1. rutile stannic oxide, biaxial ε_∥ = -1%, (110) plane: DFT (r2SCAN) lattice constant a 4.746 Å, lattice constant c 3.169 Å, density 7.014 g/cm³, mean distance to the nearest neighbour 2.046 Å, shortest distance from Sn to its first shell of neighbours 2.037 Å, longest distance from Sn to its first shell of neighbours 2.063 Å; vs lab value: unstrained SnO2 (cassiterite, P42/mnm): density 6.9 g/cm³ (average for mineral); unstrained SnO2 (tetragonal, P42/mnm): a = 4.737, c = 3.185 Å
2. AgZn (P4/mmm, tetragonal): DFT (LDA) lattice constant a 3.118 Å, lattice constant c 3.010 Å, density 9.834 g/cm³, mean distance to the nearest neighbour 2.669 Å
3. In5P2As2Sb (Imm2), -3% biaxial strain in the (001) plane: DFT-PBE lattice constant a 4.242 Å, lattice constant b 21.26 Å, lattice constant c 6.355 Å, density 5.260 g/cm³, mean distance to the nearest neighbour 2.615 Å, shortest distance from P to its first shell of neighbours 2.566 Å
4. α-PbO2-type titania: DFT-PBEsol lattice constant a 4.541 Å, lattice constant b 5.498 Å, lattice constant c 4.886 Å, density 4.349 g/cm³, mean distance to the nearest neighbour 1.871 Å, shortest distance from Ti to its first shell of neighbours 1.871 Å; vs lab value: a = 4.531, b = 5.501, c = 4.906 Å (powder, on the paper's own axes), density 4.37 g/cm³ (srilankite)
5. Cs₂AgF₄ (I4/mmm, tetragonal): DFT-PBE lattice constant a 4.540 Å, lattice constant c 14.82 Å, density 4.891 g/cm³, mean distance to the nearest neighbour 2.470 Å; vs lab value: a = 4.59, c = 14.213 Å (295 K, neutron powder diffraction)
6. GeSi2N4 (Pm), -3% uniaxial strain along [100]: DFT-PBEsol lattice constant a 7.525 Å, lattice constant b 2.977 Å, lattice constant c 7.795 Å, density 4.010 g/cm³, mean distance to the nearest neighbour 1.748 Å, shortest distance from Ge to its first shell of neighbours 1.791 Å
7. Nb2NiC2 (P4/mbm): DFT-PBE lattice constant a 5.806 Å, lattice constant c 3.209 Å
8. Sn3SSeTe (C2): DFT-PBE lattice constant a 7.501 Å, lattice constant b 13.10 Å, lattice constant c 4.295 Å, density 5.708 g/cm³, mean distance to the nearest neighbour 2.931 Å
9. SnSiO₄ (C2, monoclinic), pressurized to 4 GPa: DFT-PBEsol lattice constant a 4.853 Å, lattice constant b 9.072 Å, lattice constant c 8.237 Å, density 3.866 g/cm³, mean distance to the nearest neighbour 1.699 Å
10. WMo₃Te₈ (P6̄m2, hexagonal), +3% [11̄00] uniaxial strain: rVV10 lattice constant a 3.674 Å, lattice constant c 28.27 Å, density 7.639 g/cm³, mean distance to the nearest neighbour 2.767 Å, shortest distance from Te to its first shell of neighbours 2.766 Å, longest distance from Te to its first shell of neighbours 2.792 Å
11. In₃As₂Sb (P1, triclinic), biaxial ε_∥ = +1.5%, (010) plane: DFT (r2SCAN) lattice constant a 4.384 Å, lattice constant b 7.787 Å, lattice constant c 11.88 Å, density 5.446 g/cm³, mean distance to the nearest neighbour 2.697 Å, shortest distance from In to its first shell of neighbours 2.663 Å
12. AuCu3-type LuGa₃, +4.5% [111] uniaxial strain: DFT-PBE lattice constant a 4.251 Å, density 8.323 g/cm³, mean distance to the nearest neighbour 2.950 Å, shortest distance from Ga to its first shell of neighbours 2.950 Å, longest distance from Ga to its first shell of neighbours 3.060 Å, mean transverse strain -1.020 %; vs lab value: unstrained LuGa3 (Pm-3m): a = 4.169 Å (diffraction)
13. B2 RhAl (Pm-3m): DFT-PBE lattice constant a 3.001 Å, density 7.980 g/cm³, mean distance to the nearest neighbour 2.599 Å; vs lab value: a = 2.986 Å (CsCl type), density 8.1 g/cm³ (X-ray)
14. Ti₆GaBSb (P6̄, hexagonal), -0.5% [0001] uniaxial strain: DFT-PBE lattice constant a 7.011 Å, lattice constant c 3.389 Å, density 5.633 g/cm³, mean distance to the nearest neighbour 2.546 Å, shortest distance from Ga to its first shell of neighbours 2.731 Å, longest distance from Ga to its first shell of neighbours 2.752 Å
15. FePd₃Cu₃Al (P4̄m2, tetragonal), biaxial ε_∥ = +0.8%, (001) plane: DFT-PBEsol lattice constant a 3.724 Å, lattice constant c 7.520 Å, density 9.437 g/cm³, mean distance to the nearest neighbour 2.612 Å, shortest distance from Fe to its first shell of neighbours 2.633 Å, longest distance from Fe to its first shell of neighbours 2.701 Å
16. AgCu2Sn (P-6m2), +1.6% biaxial strain in the (0001) plane: DFT (r2SCAN) lattice constant a 4.183 Å, lattice constant c 4.775 Å, density 8.116 g/cm³, mean distance to the nearest neighbour 2.539 Å, shortest distance from Cu to its first shell of neighbours 2.384 Å, longest distance from Cu to its first shell of neighbours 2.695 Å